Formula, Space group, Case, Theory, Remark, Result, experiment
orthorhombic Pr4CoSn8, #25, (112) slab, r2SCAN meta-GGA, -, surface energy γ 0.89 J/m2, -
cubic ordered Cd0.75Zn0.25Se, #215, -, r2SCAN+rVV10, -, density 5.57 g/cm^3; decomposition energy ΔEd (compound minus competing phases) 9 meV/atom; cohesive energy (E_coh) 2.80 eV atom⁻¹, -
rhombohedral ZnAlSbTe, #160, -, r2SCAN+rVV10, -, density 4.95 g/cm^3; decomposition energy ΔEd (compound minus competing phases) 9 meV/atom; cohesive energy (E_coh) 3.06 eV atom⁻¹, -
orthorhombic BiSbSe3, #62, -, HSE06+D3, -, E_f -0.35 eV atom⁻¹, -
hexagonal Pr5Sn3, #193, -, r2SCAN meta-GGA, -, mean atomic volume 33.0 Å³ per atom, -
orthorhombic Sr3MgO4, #38, -, derived from diffusion Monte Carlo on cohesion (with LDA's fixed nodes) and from the RPA on formation and cohesion (on r2SCAN's orbitals), -, RPA underestimation of the cohesive energy 0.15 eV atom⁻¹, -
SiI2Br, C2/m, (11-2) surface, r2SCAN+rVV10, -, surface energy γ 0.11 J/m2, -
monoclinic KBBr3, #14, -, HSE06 hybrid DFT, -, "computed smallest direct band-gap energy Eg,dir 5.78 eV", -
hexagonal disodium selenide (Na2Se), #194, (10-10) slab, r2SCAN meta-GGA, perhaps lowered by a distortion, surface energy γ 0.31 J/m2, -
alpha-quartz SiO2, P3221, -, r2SCAN meta-GGA, -, ε∞ 2.42, electronic permittivity 2.4 (α-quartz)
alpha-trilithium nitride, -, -, r2SCAN meta-GGA, -, bulk modulus B0 56 GPa, -
monoclinic Li2SbF5, #8, -, r2SCAN meta-GGA, -, E_f -2.81 eV atom⁻¹, -
cubic YRhTe, #216, -, r2SCAN meta-GGA, -, E_f -1.25 eV atom⁻¹, -
cubic Ca6ZrS8, #225, -, r2SCAN meta-GGA, -, density 2.70 g/cm^3; decomposition energy ΔEd (compound minus competing phases) -6 meV/atom; cohesive energy (E_coh) 5.12 eV atom⁻¹, -
MoBe3, R-3m, -, r2SCAN meta-GGA, -, mean atomic volume 9.6 Å³ per atom, -
double perovskite LiLa2MoO6, -, -, r2SCAN+U, -, "computed smallest direct band-gap energy Eg,dir 1.33 eV", -
tetragonal titanium oxydifluoride (TiOF2), #123, -, r2SCAN meta-GGA, -, shear modulus 76 GPa; Young's modulus 194 GPa, -
GdHfF7, P21, -, r2SCAN+rVV10, -, shear modulus 30 GPa; Young's modulus 69 GPa, -
orthorhombic Mo2CoB2, #71, "(011) slab, spin-unpolarized", r2SCAN meta-GGA, -, WF 4.39 eV, -
LaIr2Si2, I4/mmm, -, r2SCAN meta-GGA, -, mean atomic volume 17.6 Å³ per atom, volume 17.18 Å³/atom (diffraction)
tetragonal Os2Sn3, #116, (113) slab, r2SCAN meta-GGA, may be polar, surface energy γ 1.46 J/m2, -
monoclinic BaSnS2, #14, -, r2SCAN+rVV10, -, mean atomic volume 28.8 Å³ per atom, volume 28.57 Å³/atom (diffraction)
tetragonal KNaLaNbO5, #129, -, HSE06 hybrid DFT, -, "computed smallest direct band-gap energy Eg,dir 5.12 eV", -
tetragonal LiGdCl4, #88, -, r2SCAN+rVV10, -, mean atomic volume 22.6 Å³ per atom, volume 22.91 Å³/atom (diffraction)